Simulation summary

- trigonal GaAlBAs3 (P3m1, #156), (0001)-plane biaxial strain: +1.6%: PBE (remark: without LO-TO splitting) maximum zone-center phonon frequency (no LO-TO splitting) 603 cm^-1
- rhombohedral SnGe2Si7 (R3m, #160): GFN1-xTB (tight binding) (remark: without LO-TO splitting) maximum zone-center phonon frequency (no LO-TO splitting) 468 cm^-1
- cubic B4AsN3 (P-43m, #215): PBEsol (remark: without LO-TO splitting) maximum zone-center phonon frequency (no LO-TO splitting) 1139 cm^-1
- orthorhombic Ga3AlN4 (Amm2, #38), [010] axis strained by +2%, remaining dimensions unchanged: PBEsol (remark: without LO-TO splitting) maximum zone-center phonon frequency (no LO-TO splitting) 673 cm^-1
- trigonal WMoS2Te2 (P3m1, #156), (0001)-plane biaxial strain: +1.5%: PBE+D3(BJ) (remark: without LO-TO splitting) maximum zone-center phonon frequency (no LO-TO splitting) 407 cm^-1
- TaMoN2 (P-6m2): PET-OMAD-S (machine-learned potential) (remark: without LO-TO splitting) maximum zone-center phonon frequency (no LO-TO splitting) 575 cm^-1
- MoSSe, nanosheet: PBEsol (remark: without LO-TO splitting) maximum zone-center phonon frequency (no LO-TO splitting) 442 cm^-1
- hexagonal ScAl3C3 (P63/mmc, #194), under uniaxial strain of +1% in the [0001] direction: CHGNet 0.3.0 (machine-learned potential) (remark: without LO-TO splitting) maximum zone-center phonon frequency (no LO-TO splitting) 651 cm^-1
- tetragonal Fe2CoMn (P4/mmm, #123): MACE-MPA-0 (machine-learned potential) (remark: without LO-TO splitting) maximum zone-center phonon frequency (no LO-TO splitting) 222 cm^-1
- L10 PtZn (P4/mmm, #123), (001)-plane biaxial strain: +2%: LDA (remark: without LO-TO splitting) maximum zone-center phonon frequency (no LO-TO splitting) 207 cm^-1
- MgCoNi2C (P4/mmm): PBEsol (remark: without LO-TO splitting) maximum zone-center phonon frequency (no LO-TO splitting) 666 cm^-1
- trigonal Ta6CN2 (P312, #149): PBE (remark: without LO-TO splitting) maximum zone-center phonon frequency (no LO-TO splitting) 676 cm^-1
- R8 Si, under 7.5 GPa pressure: RPBE (remark: without LO-TO splitting) maximum zone-center phonon frequency (no LO-TO splitting) 523 cm^-1; vs measured: Si (diamond, Fd-3m) at ambient pressure: highest zone-centre phonon 520.2 cm⁻¹ (single crystal, 298 K, Raman scattering)
- anatase HfO2: SevenNet-0+D3(BJ) (machine-learned potential) (remark: without LO-TO splitting) maximum zone-center phonon frequency (no LO-TO splitting) 616 cm^-1; vs measured: HfO2 (monoclinic, P21/c): highest zone-centre phonon 774 cm⁻¹ (highest Raman-active mode, Raman spectroscopy)
- monoclinic InAg7O4 (P2/m, #10): SevenNet-l3i5 (machine-learned potential) (remark: without LO-TO splitting) maximum zone-center phonon frequency (no LO-TO splitting) 493 cm^-1
- Ruddlesden-Popper Sr2TiO4 (I4/mmm, #139), (100)-plane biaxial strain: +0.75%: PBEsol (remark: without LO-TO splitting) maximum zone-center phonon frequency (no LO-TO splitting) 552 cm^-1; vs measured: unstrained Sr2TiO4 (I4/mmm): highest zone-centre phonon 578 cm⁻¹ (powder, Raman)